{"formula": "gadolinium aluminate perovskite", "sg": "Pnma, #62", "xc": "r2SCAN", "hole effective mass along the a axis [m_e]": 2.6, "hole effective mass along the c axis [m_e]": 3.2, "hole effective mass along b [m_e]": 3.5}
{"formula": "scandium nickel germanide (ScNi9Ge2)", "sg": "P4/mmm, #123", "xc": "r2SCAN", "stiffness matrix element C11 [GPa]": 272, "stiffness matrix element C12 [GPa]": 147, "stiffness matrix element C13 [GPa]": 161, "stiffness matrix element C33 [GPa]": 262, "stiffness matrix element C44 [GPa]": 115, "stiffness matrix element C66 [GPa]": 104}
{"formula": "V6C3N", "sg": "R3, #146", "xc": "r2SCAN", "interband imaginary permittivity ε″ at 3 eV": 12, "interband imaginary permittivity ε″ at 5 eV": 12}
{"formula": "rubidium sodium scandium fluoride (Rb2NaSc3F12)", "sg": "R-3m, #166", "xc": "r2SCAN", "in-plane electron effective mass m*ab [m_e]": 3.7}
{"formula": "intermetallic Fe5Rh2Pt", "sg": "I4/mmm, #139", "xc": "r2SCAN", "Bader volume averaged over Fe sites [Å3]": 10.8, "Bader volume averaged over Rh sites [Å3]": 16.4, "Bader volume averaged over Pt sites [Å3]": 19.1}
{"formula": "barium yttrium fluoride (Ba2YF7)", "sg": "Pnma, #62", "xc": "r2SCAN", "valence-band separation Ev1 − Ev2 [eV]": 0.00}
{"formula": "LaPtSi", "sg": "P213", "xc": "r2SCAN", "occupation n_3p per Si atom": 2.9, "occupied Si 3p band center relative to the Fermi level [eV]": -3.22}
{"formula": "Hf3Pt3Zn2", "sg": "P63/mcm", "xc": "r2SCAN", "DOS at EF with SOC [per eV per atom]": 0.55, "cohesive energy with SOC [eV/atom]": 5.48}
{"formula": "yttrium chromium oxide (Y2CrO5)", "sg": "Pnma, #62", "xc": "r²SCAN+U", "Bader volume averaged over Y sites [Å3]": 12.5, "Bader volume averaged over Cr sites [Å3]": 7.7, "Bader volume averaged over O sites [Å3]": 14.4}
{"formula": "intermetallic MgIr3", "sg": "Cmmm, #65", "xc": "r2SCAN", "minimum Ir–Ir interatomic distance [Å]": 2.73, "Mg–Ir nearest-neighbor distance [Å]": 2.73}
{"formula": "Na2CuVF7", "sg": "Pnma", "xc": "r²SCAN+U", "calculated direct gap Eg^dir [eV]": 0.53}
{"formula": "Ba6Ge2NF", "sg": "P2_1/c, #14", "xc": "r²SCAN+rVV10 shifted to the HSE06 gap", "refractive index along the a axis at 589 nm": 3.27, "index of refraction along b at a wavelength of 589 nm": 3.15, "RI (λ = 589 nm, ⊥ ab plane)": 3.39}
{"formula": "Sc2Fe6Ge3", "sg": "P-62m", "xc": "r2SCAN", "occupation n_4p per Ge atom": 3.3, "occupied Ge 4p band center relative to the Fermi level [eV]": -3.32}
{"formula": "MgAl(HPO4)(PO4)·2H2O", "sg": "P2_1, #4", "xc": "r²SCAN shifted to the HSE06 gap", "refractive index n at 42° from [100] (λ = 589 nm)": 1.53, "index of refraction at 589 nm for light polarized 29° from the c-axis": 1.54, "index of refraction along b at a wavelength of 589 nm": 1.56}
{"formula": "intermetallic TiNiIr2", "sg": "P4/mmm, #123", "xc": "r2SCAN", "atomic volume [Å³ per atom]": 13.4}
{"formula": "inverse Heusler Mn2RhGa", "xc": "r2SCAN", "Bader volume averaged over Mn sites [Å3]": 11.8, "Bader volume averaged over Rh sites [Å3]": 18.5, "Bader volume averaged over Ga sites [Å3]": 13.5}
{"formula": "C8H6S2", "sg": "P2_1/c, #14", "xc": "r²SCAN+rVV10", "atomic volume [Å³ per atom]": 11.5, "measured": "volume 11.96 Å³/atom (173 K, diffraction)"}
{"formula": "intermetallic Ca5Zn4", "sg": "P2_1/c, #14", "xc": "r2SCAN", "Bader volume averaged over Ca sites [Å3]": 17.3, "Bader volume averaged over Zn sites [Å3]": 41.3}
{"formula": "WCr4Pt", "sg": "F-43m", "xc": "r2SCAN", "volume-normalised absorption cross-section of a small spherical particle in water over 400–700 nm [μm²/μm³]": 8.8, "volume-normalised absorption cross-section of a small spherical particle in water over 700–1350 nm [μm²/μm³]": 2.9}
{"formula": "intermetallic BaIn3Bi4", "sg": "C2/m, #12", "xc": "r²SCAN+rVV10", "ε′(633 nm)": -11, "imaginary permittivity ε″ at 633 nm": 26}
{"formula": "intermetallic TaZnGa", "sg": "Amm2, #38", "xc": "r2SCAN", "N(EF) [per eV per atom]": 0.19}
{"formula": "palladium zinc antimonide (Pd3ZnSb8)", "sg": "R-3, #148", "xc": "r2SCAN", "interband imaginary permittivity ε″ at 0.5 eV": 51, "interband imaginary permittivity ε″ at 0.75 eV": 39, "interband imaginary permittivity ε″ at 1 eV": 43, "interband imaginary permittivity ε″ at 1.25 eV": 41, "interband imaginary permittivity ε″ at 1.5 eV": 37, "interband imaginary permittivity ε″ at 2 eV": 33}
{"formula": "Tl3MoBr2Cl6", "sg": "P-1", "xc": "r²SCAN+U+rVV10 shifted to the HSE06 gap", "n∞": 2.22, "high-frequency relative permittivity": 4.92, "real part of the complex refractive index at 589 nm": 2.39, "optical birefringence (λ → ∞)": 0.249, "double refraction for 589 nm light": 0.306, "direct absorption edge (α = 1 μm⁻¹) [eV]": 1.56}
{"formula": "cesium plutonium fluoride (Cs2Pu2F7)", "sg": "Cmmm, #65", "xc": "r²SCAN+U", "magnetization M [Bohr magnetons per atom]": 1.00}